AlHfAu₂ [Fm3̄m], (311) face; PBEsol; specific surface energy 1.51 J m-2
Ta2Te3O14 [P21/c]; r²SCAN; total magnetic moment per atom 0.00 μB/atom
Hf₃N₄ (hafnium(IV) nitride) [Pnma]; r²SCAN; bulk modulus B 219 GPa [expt.: Hf3N4 (I-43d): bulk modulus 227 GPa (powder, compression measurements)]
AlPt₂La [P6₃/mmc], (0001) face, a different cut; r²SCAN; specific surface energy 1.37 J m-2
CoScC [P4₂/mmc]; r²SCAN; maximum on-site magnetic moment 1.24 μ_B; net magnetization 0.00 T; unsigned degree of spin polarisation at EF 0.00 %; min(E_non-FM) − EFM -46 meV per magnetic atom
AgPt₃NaB [P6/mmm]; r²SCAN; ΔHf -0.38 eV per atom
Ni14IrZn5N4 [P4/m]; r²SCAN (remark: the magnetic order is undecided); maximum on-site magnetic moment 0.60 μ_B; net magnetization 0.15 T; unsigned degree of spin polarisation at EF 4 %; min(E_non-FM) − EFM 1 meV per magnetic atom
Cu₂NaSbS₄ [I4̄]; HSE06+D3; ΔHf -0.44 eV per atom